Simulation summary

[revM06] MgAg2GeS4 (I-42m): calculated smallest direct gap = 3.587 eV
[PBE0] HfZrSnS6 (R-3): calculated smallest direct gap = 2.577 eV
[DD-PBE0] C7H8Se (P21): calculated smallest direct gap = 5.623 eV
[rVV10] C6H16Al2Cl4N2 (P-1), +1% uniaxial strain along [010]: calculated smallest direct gap = 5.492 eV
[LDA] C4Cl3CoO4Si (R3): calculated smallest direct gap = 3.839 eV
[r2SCAN] Hg3PI3 (Pm): calculated smallest direct gap = 1.056 eV
[revM11] C7BrF4N (Pna2_1), at 4 GPa: calculated smallest direct gap = 8.981 eV
[LDA] ZnInSbTe (R3m): calculated smallest direct gap = 0.243 eV
[GLLB-SC] brannerite-type zinc metavanadate: calculated smallest direct gap = 3.570 eV [expt.: smallest direct gap 2.6 eV (powder, diffuse reflectance)]
[rSCAN] In5GaP6 (P3m1): calculated smallest direct gap = 0.813 eV
[HSE06] Sn4CdSe2Te3 (R3m): calculated smallest direct gap = 0.566 eV
[HSE06] chalcopyrite magnesium germanium arsenide, +2.4% biaxial strain in the (100) plane, other dimensions held: calculated smallest direct gap = 1.247 eV, hole eff. mass (directional harmonic avg.) = 0.189 mₑ, E_strained − E_unstrained = 10.95 meV atom⁻¹, direction-averaged in-plane stress σ_ip (positive for tension) = 2.901 GPa
[HSE06+D3(BJ)] C8H7BrO2 (P-1), at 8 GPa (remark: doubtful: the cell isn't fully relaxed): calculated smallest direct gap = 2.918 eV, hole eff. mass (directional harmonic avg.) = 1.687 mₑ
[HSE06+D3(BJ)] CsSrH3 (Pm-3m), on the lattice of CsCaH3: calculated smallest direct gap = 3.585 eV
[HSE06] BaSr4O5 (C2/m): calculated smallest direct gap = 4.455 eV
[HSE06] ZrSnPt2Se8 (P1), +2% biaxial strain in the (001) plane: calculated smallest direct gap = 1.515 eV
[PBEsol] NaHTe (P2_1/m): calculated smallest direct gap = 1.925 eV
[DD-r2SCANH] CaZrSi2O7 (C2): calculated smallest direct gap = 8.181 eV
[HSE06] La2YAlO6 (I4/m), on the lattice of La2ScAlO6: calculated smallest direct gap = 4.861 eV
[HSE06] potassium tetrachloroplumbate(II) (C2/m), +1.6% biaxial strain in the (001) plane: calculated smallest direct gap = 4.397 eV, E_strained − E_unstrained = 0.995 meV atom⁻¹, direction-averaged in-plane stress σ_ip (positive for tension) = 0.417 GPa
[HSE06] TlMgSbBr6 (P312): calculated smallest direct gap = 3.493 eV, hole eff. mass (directional harmonic avg.) = 1.812 mₑ
[MGGAC] Sc4SiGeO10 (I-4m2), +3% shear strain between [110] and [001]: calculated smallest direct gap = 3.688 eV
[HSE06] C12H28NiP2Se4 (P2_1/c), at 3 GPa: calculated smallest direct gap = 3.031 eV
[LDA] Sb4S2Se3Te (Pm): calculated smallest direct gap = 0.204 eV